Simulation summary

r2SCAN gives LiSrAs (#129) a volume per atom of 23.3 Å^3/atom. In the lab, LiSrAs (Pnma) shows a volume of 23.13 Å³/atom (295 K, diffraction).

HSE06 predicts that Mg2La2Au2Si3Ge (#5) has a volume per atom of 20.2 Å^3/atom.